First-principles data

fluorite-type CoSi2 (space group Fm-3m, no. 225), biaxially strained by +2.4% in the (001) plane, cell otherwise fixed; GFN1-xTB (tight binding); energy relative to the unstrained cell: 16.86 meV/atom; mean in-plane stress, positive in tension: 7.547 GPa
KLaSTe (space group R3m, no. 160); PET-OMat-S (machine-learned potential); elastic constant C44: 16.58 GPa
CuAl (space group Pm-3m, no. 221); PBEsol; density of states within about 0.2 eV of the Fermi level: 0.322 states/eV per atom; elastic constant C11: 121.3 GPa; elastic constant C12: 132.0 GPa; elastic constant C44: 52.57 GPa
ordered Hg0.5Cd0.5S (space group P6_3mc, no. 186); PBEsol; volume: 25 Å³ per atom
ordered Sn0.5Si0.5O2 (space group I-4m2, no. 119); MACE-MPA-0 (machine-learned potential); formation energy: -2.1 eV per atom
Y3Au3Sb4 (space group I-43d, no. 220), +2.4% (001) biaxial strain; r2SCAN; volume: 25 Å³ per atom; vs expt.: unstrained Y3Au3Sb4 (I-43d): volume 23.66 Å³/atom (diffraction)
SrPbRu2O6 (space group P4/mmm, no. 123); LDA (remark: doubtful); volume: 12 Å³ per atom
zinc-blende GaAs (space group F-43m); Tersoff (force field); shear modulus (Hill average): 38.61 GPa; Young's modulus (Hill average): 98.58 GPa; energy relative to the wurtzite structure: 0.00 meV/atom; vs expt.: shear modulus 47 GPa (polycrystal, 298 K), Young's modulus 116 GPa
NiSi2 (space group Fm-3m, no. 225), -1% (001) biaxial strain; PW91; density of states within about 0.2 eV of the Fermi level: 0.292 states/eV per atom; mean Fermi velocity: 6.638 10⁵ m/s
CdI2-type HfSe2, +1.5% (0001) biaxial strain; rev-vdW-DF2; energy relative to the unstrained cell: 4.532 meV/atom; mean in-plane stress, positive in tension: 1.957 GPa
Heusler VFe2Al, biaxially strained by +2% in the (110) plane, cell otherwise fixed; WC (remark: without LO-TO splitting); highest zone-center phonon: 375 cm⁻¹
MoZrTaSe6, 2D sheet; PBEsol (remark: doubtful); work function: 5.0 eV
SrZrPt2Bi2 (space group R3m, no. 160), +1.5% (0001) biaxial strain; PBE; calculated band gap: 0.0 eV
MnAu2 (space group I4/mmm, no. 139), +1.6% (001) biaxial strain; rSCAN; density of states within about 0.2 eV of the Fermi level: 0.339 states/eV per atom; mean Fermi velocity: 8.292 10⁵ m/s; spin polarisation near the Fermi level: -19.10 %; largest spin moment on one atom: 4.130 μB; energy relative to the unstrained cell: 2.238 meV/atom; mean in-plane stress, positive in tension: 2.070 GPa; vs expt.: unstrained MnAu2 (CaC2 type, I4/mmm): ordered moment 3 μB (for Mn)
ordered Sn0.2Si0.8C (space group Cm, no. 8), uniaxial strain ε = -0.5% along [010]; PET-OMAD-S (machine-learned potential); volume: 11 Å³ per atom
Hg3S2Te (space group I-4m2, no. 119); PBE; volume: 30 Å³ per atom